Compound	Symmetry	Case	Method	Remark	Result	experiment
Ca2Cu3AlGe4	P-4m2	neutral Cu-on-Ge antisite (site 1 of 3), 30-atom cell, from the pure elements	r2SCAN meta-GGA	-	E_f 0.35 eV	-
ferroelectric NbLiO3	R3c, rhombohedral	Cr dopant on a Nb site (Cr_Nb), substitution level 1/8	vdW-DF-C09	-	total spin magnetic moment of the cell 1 μB; maximum local spin moment 0.899 μB	-
Pb4MgS4Se	Imm2, orthorhombic	-	HSE06 hybrid DFT	-	electron band mass 0.23 m0	-
SnZrS3	Pnma	-	PET-OMAD-S (machine-learned potential)	-	mean atomic volume 23.1 Å^3/atom	volume = 23.63 Å³/atom (295 K, diffraction)
Zn2Rh2Y (100)	P4/mbm, tetragonal	14.4-Å-thick slab	HSE06 hybrid DFT	doubtful: it includes the strain energy of another functional's geometry	specific surface energy 1.74 J m-2	-
KRbSn2O3	R-3m	-	SCAN	-	computed band gap 1.33 eV	-
Al2CuAgTe4 (100)	I-42m, tetragonal	9.1-Å-thick slab	HSEsol	-	ionisation energy 5.59 eV	-
Mo4TaS6Se4	Cm, monoclinic	P dopant on a Se site (P_Se) (site 2 of 4), substitution level 1/8	HISS	-	density of electronic states g(E) within roughly 0.4 eV on either side of the Fermi level 0.197 states/eV per atom	-
AuAgS2	C2/m, monoclinic	-	r2SCAN meta-GGA	-	cell length a 7.865 Å; unit cell dimension b 3.525 Å; c-axis lattice parameter 6.556 Å; volumetric mass density 7.273 g/cm3; average nearest-neighbor distance ⟨d_NN⟩ 2.389 Å; angle between the a and c axes of the conventional cell 112.0 deg	-
Sc2NiIn2Sn4	Cmmm	(100) surface, 8.5 Å film	HISS	-	electron work function 4.30 eV	-
NiCdF4	Cmmm, orthorhombic	-	vdW-DF2	-	electron band mass 1.37 m0	-
Al7AuLa2	P4mm, tetragonal	Pb dopant on an Al site (Pb_Al) (site 2 of 5), substitution level 1/28	r2SCAN meta-GGA	-	cell length a 4.393 Å; c-axis lattice parameter 11.05 Å; ⟨d_NN⟩ (dopant site, 5-fold coordination) 2.810 Å; relative change in volume per atom 1.512 %	-
AgMgSr6	-	thin film exposing the (100) face, ~9 Å thick ({110} of the parent tetragonal lattice), outermost Mg replaced by In	HSE06 hybrid DFT	-	electron work function 2.73 eV	-
CdV2Br6	-	neutral missing Br atom (Va_Br) (next to 3 V) in a sheet, pure-element reservoirs, 27-atom supercell	GGA-PBEsol	not the ground state	E_f 3.52 eV	-
NaN3	R-3m	C substituting for N (4-fold site), 1 in 39	r2SCAN+D3(BJ)-ATM	-	total spin magnetic moment of the cell 1 μB; maximum local spin moment 0.277 μB	-
Pd4Lu3	R-3, rhombohedral	Cu dopant on a Pd site (Cu_Pd) (site 2 of 3), substitution level 1/16	HSE06 hybrid DFT	-	density of electronic states g(E) within roughly 0.4 eV on either side of the Fermi level 0.395 states/eV per atom	-
Cs2RuCl2Br4	I4/mmm	neutral Cl vacancy, 36-atom cell	HSE06 hybrid DFT	doubtful	computed maximum gap around the Fermi energy 0.698 eV	-
Sn7GaAg2Au2	Cm, monoclinic	two dopants in close proximity	rev-vdW-DF2	doubtful: it includes the strain energy of another functional's geometry	E_int of the pair (< 0 for attraction) -0.039 eV	-
chalcopyrite AlAgTe2	-	Fe dopant on an Ag site (Fe_Ag), substitution level 1/8	HSE06 hybrid DFT	-	computed maximum gap around the Fermi energy 1.374 eV; computed E_gap (HOMO-LUMO) 1.374 eV; total spin magnetic moment of the cell 3 μB; maximum local spin moment 2.902 μB	undoped AlAgTe2 (chalcopyrite, I-42d): band gap = 2.27 eV (300 K)
1T-PtSe2	P-3m1, trigonal	Sc dopant on a Pt site (Sc_Pt), substitution level 1/9	r2SCAN+rVV10	doubtful: it includes the strain energy of another functional's geometry	substitution energy -2.65 eV	-
Zn8N4HF3	C222, orthorhombic	-	HSE06 hybrid DFT	-	volumetric mass density 6.007 g/cm3; average nearest-neighbor distance ⟨d_NN⟩ 2.086 Å; cell length a 5.821 Å; unit cell dimension b 10.39 Å; c-axis lattice parameter 5.822 Å; average bond length from F to its 4 closest atoms 2.137 Å	-
Mn2Ge	I4/mmm, tetragonal	-	r2SCAN-L	-	density of electronic states g(E) within roughly 0.4 eV on either side of the Fermi level 0.844 states/eV per atom; degree of spin polarisation around E_F 13.97 %; maximum local spin moment 2.994 μB	-
GaZn2LiO4	I-42m, tetragonal	Cu dopant on a Zn site (Cu_Zn), substitution level 1/8	r2SCAN meta-GGA	-	cell length a 4.483 Å; c-axis lattice parameter 8.947 Å; ⟨d_NN⟩ (dopant site, 4-fold coordination) 1.973 Å; relative change in volume per atom -0.265 %	-
FeLaSi2	R-3m, rhombohedral	-	r2SCAN meta-GGA	-	density of electronic states g(E) within roughly 0.2 eV on either side of the Fermi level 0.753 states/eV per atom; Fermi-surface average of v_F 3.509 10⁵ m/s	-
ordered In0.4Al0.6P0.8Sb0.2 (010)	Cm, monoclinic	8.2-Å-thick slab	GGA-PBEsol	-	ionisation energy 5.40 eV	-
BiNa2Cs (110)	Fm-3m, cubic	11.5-Å-thick slab	HSE06 hybrid DFT	-	computed band gap 0.45 eV	-
Ag4Pd5 (100)	I4/mmm, tetragonal	16.8-Å-thick slab	GGA-PBEsol	-	electron work function 4.63 eV	-
ordered Ta1.5Nb0.5IrAl3	P3m1, trigonal	-	r2SCAN meta-GGA	-	computed band gap 0.00 eV	-
Al2AgCuCo	Cmcm, orthorhombic	-	PBEsol+SOC	-	net magnetization 0.32 μB per atom	-
Ac2SrS2H4	I4/mmm, tetragonal	-	OFR2	-	hole eff. mass (directional harmonic avg.) 0.496 m0	-
PbCa2I6	P-31m, trigonal	isolated sheet, 1L	DFT-LDA	-	cleavage energy 0.18 J m-2	-
Cd2MgTe3	P3m1, trigonal	Sb dopant on a Te site (Sb_Te) (site 5 of 6), substitution level 1/18	r2SCAN meta-GGA	doubtful: the moment doesn't fit the electron count, so bands are partly filled on this k-mesh	computed maximum gap around the Fermi energy 1.375 eV; computed E_gap (HOMO-LUMO) 0.000 eV	-